Simulation summary

Calculations on the (110) Nb2TiCN2 surface [I4mm, tetragonal] (film thickness 6.6 Å) with rev-vdW-DF2 (remark: doubtful: it includes the strain energy of another functional's geometry) yield a surface energy per unit area of 1.73 J/m2.
With DFT-PBEsol, we obtain for a neutral H interstitial in Ti3Sb [Pm-3n, cubic] (32-site supercell, μ_Ti at the Ti-rich limit) a ΔEf of -0.74 eV.
Calculations on EuGe2-type calcium disilicide with DFT-PBEsol yield a V/N of 20.8 Å3/atom. Measurements on it find a volume of 22.25 Å³/atom (diffraction).
With DFT-PBEsol, we obtain for In3P2As [Cm, monoclinic] an arithmetic mean of the Voigt and Reuss shear moduli of 29.71 GPa, a modulus of elasticity (Hill average) of 76.97 GPa, a Poisson's ratio (Voigt–Reuss–Hill average) of 0.295 and a hardness (Vickers, empirical estimate) of 4.487 GPa.
With DFT (LDA), we obtain for Cu3NiZn4 [I4/mmm] a ΔEf of -0.17 eV/atom.
With DFT-HSE06, we obtain for substitutional Sn on the Ga site in chalcopyrite silver gallium telluride (1 in every 8 substituted) (remark: doubtful) a total magnetic moment per cell of 1 Bohr magnetons.
Calculations on a neutral Pd-on-Se antisite defect in PdSeS [P21/c, monoclinic] (pure-element reservoirs, 24-atom supercell) with DFT (LDA) (remark: doubtful: it includes the strain energy of another functional's geometry) yield a ΔEf of 1.47 eV.
With DFT-PBEsol, we obtain for the (11-20) CuAl surface [R-3m, rhombohedral] (film thickness 9.6 Å) an electronic density of states near the Fermi level (within about 0.2 eV) of 0.375 states/eV per atom.
Calculations on the (110) NaCl-type hafnium monocarbide surface (film thickness 9.7 Å) with DFT-PBEsol yield a calculated band gap Eg of 0.00 eV.
Calculations on SnSi5C6 [P3m1, trigonal] with DFT-HSE06 yield a calculated largest energy gap near the Fermi level of 1.567 eV and a calculated energy gap between occupied and unoccupied states of 1.567 eV.
Calculations on a sheet of ZrSn3S8 [C2/m] (1 layer) with r2SCAN+D3(BJ) yield a CBM depth below vacuum of 5.82 eV.
Calculations on ordered W0.5Mo0.5S0.5Te1.5 [Cm, monoclinic] with r2SCAN+rVV10 yield a calculated minimum direct band gap of 1.056 eV.